Simulation summary

* gold iridium sulfide (AuIrS2) (space group R-3m), +2% strain applied along the [0001] axis: DFT-PBEsol mean atomic volume 19 Å^3/atom
* Ti2Sn3S7Se3 (space group P3m1): rVV10 mean atomic volume 23 Å^3/atom
* Nb3CuAu2Zn6 (space group Cmmm): MACE-MPA-0 (machine-learned potential) mean atomic volume 16 Å^3/atom
* Ga2Se2Te (space group I41md): DFT (LDA) mean atomic volume 27 Å^3/atom; vs expt.: volume = 28.26 Å³/atom (diffraction)